Simulation summary

r²SCAN run on TaWRh4Ni2 in Amm2, 1 + 1 superlattice finished: mean distance from W to its 12 nearest neighbours = 2.678 Å
rVV10 run on PbZnSeTe, sheet, two layers, turned 180°, Se over Zn finished: binding energy of the two layers = 0.310 J/m²
HSE run on LuScNAs in P2/m, monoclinic, 1/1 superlattice finished: density of states within about 0.4 eV of the Fermi level = 0.134 states/eV per atom
GGA-PBEsol run on Pd₂NiPtSi₂ in P4̄m2, tetragonal, 1/1 superlattice finished: formation energy = -0.7 eV/atom
r²SCAN run on CoPdPt₆Si₄ in Pm, monoclinic finished: density of states within about 0.4 eV of the Fermi level = 0.315 states/eV per atom
GGA-PBEsol run on SrPt₂SnSi in P4/nmm, tetragonal (remark: doubtful: the cells may differ in a second way, such as a distortion that only some of them made, so their differences needn't come from the stated change) finished: density of states within about 0.4 eV of the Fermi level = 0.442 states/eV per atom
HSE run on NbSe in P6̄m2, hexagonal finished: density of states within about 0.4 eV of the Fermi level = 0.531 states/eV per atom
BLYP run on Nb₂MoRu₄Ag in P4/mmm, tetragonal finished: density of states within about 0.4 eV of the Fermi level = 0.855 states/eV per atom
GGA-PBEsol run on K2ZnCdF6 in P4/mmm, 1 + 1 superlattice finished: formation energy = -2.5 eV/atom
BLYP run on IrGa₂ in C2/m, monoclinic (remark: doubtful: it includes the strain energy of another functional's geometry) finished: formation energy = -0.3 eV/atom
GGA-PBEsol run on LaAg2AlPb in P4/mmm, 2 + 2 superlattice finished: density of states within about 0.4 eV of the Fermi level = 0.466 states/eV per atom
GGA-PBEsol run on ordered CuCNSe₀.₅S₀.₅ in Pm, monoclinic, 1/1 superlattice finished: elastic Debye temperature = 282.4 K
r²SCAN run on ordered LiTa₀.₅Nb₀.₅O₂ in P6̄m2, hexagonal, 3/3 superlattice finished: formation energy = -2.6 eV/atom
r²SCAN run on CuHg₂GaS₄ in I4̄2m, tetragonal (remark: doubtful: the gap is so narrow that the bands may be inverted) finished: hole mass (harmonic mean over directions) = 1.817 m_e
PBEsol+DMFT run on Cr₂Fe₄CoRu in P4̄m2, tetragonal, 1/1 superlattice finished: theoretical band gap = 0.0 eV
HSE run on CdHfPd2 in Fm-3m finished: theoretical band gap = 0.0 eV
r²SCAN run on Zr2PdAuGa2 in P-3m1, 2 + 2 superlattice finished: bulk modulus = 134 GPa
r²SCAN run on Ca2CdZnS4 in Pmm2 finished: hole mass (harmonic mean over directions) = 1.614 m_e
DFT-LDA run on Os4Al in I4/m finished: density of states within about 0.4 eV of the Fermi level = 0.958 states/eV per atom
GGA-PBEsol run on NbMoCN in P6̄m2, hexagonal, 4/4 superlattice finished: theoretical band gap = 0.0 eV
GGA-PBEsol run on Mo₄AlRuN₂ in P6̄m2, hexagonal, 2/2 superlattice finished: density of states within about 0.4 eV of the Fermi level = 0.668 states/eV per atom
r2SCAN+rVV10 run on VCoNiSi₃ in R3m, rhombohedral finished: volume = 13 Å³/atom
PET-OMat-S (machine-learned potential) run on W₂IrPt₅ in Amm2, orthorhombic finished: elastic Debye temperature = 293.8 K
WC run on CrFeIrPt in Pmm2, orthorhombic, 1/1 superlattice (remark: not the ground state) finished: magnetic moment = 1.3 μB/atom
SevenNet-0 (machine-learned potential) run on AuAlZn in P4/mmm, tetragonal, 2/2 superlattice finished: bulk modulus = 80 GPa
HSE06+D3 run on CaMgSbI, nanosheet, 2L, parallel, top-layer I over bottom-layer Ca finished: lattice constant a = 4.607 Å, mean distance to the nearest neighbour = 2.988 Å, height between the outermost atoms = 25.50 Å, spacing of the two layers' centres = 14.50 Å
rev-vdW-DF2 run on TlF in Cmcm, orthorhombic finished: volume = 23 Å³/atom [observed: TlF (Pma2): volume 21.63 Å³/atom (diffraction)]
TM run on TaNb2Si2 in P4/mbm finished: density of states within about 0.4 eV of the Fermi level = 0.548 states/eV per atom
GGA-PBEsol run on Ru2NiPt8Au in Pmm2, 2 + 2 superlattice finished: density = 19.08 g/cm³, mean distance to the nearest neighbour = 2.681 Å, lattice constant a = 2.723 Å, lattice constant b = 4.525 Å, lattice constant c = 28.52 Å, mean distance from Ni to its 12 nearest neighbours = 2.705 Å
HSE03 run on Mg4Co2Zn3Cd3 in R-3m, 1 + 1 superlattice finished: theoretical band gap = 0.0 eV
AM05 run on V₃Mo₃RhGa in R3̄, rhombohedral, 2/2 superlattice finished: density of states within about 0.4 eV of the Fermi level = 1.087 states/eV per atom
GGA-PBEsol run on Ti2CdAu in P21/m, 2 + 2 superlattice finished: volume = 17 Å³/atom